Calculated properties

Within DFT (r2SCAN), tetragonal Rh₂MnAl in P4/mmm is found to have a V/N of 14 A^3/atom.
Within r2SCAN+rVV10, monoclinic C₁₀H₈O₂ in P2₁ is found to have a V/N of 9 A^3/atom. Experimentally, it has a volume of 9.70 Å³/atom (200 K, diffraction).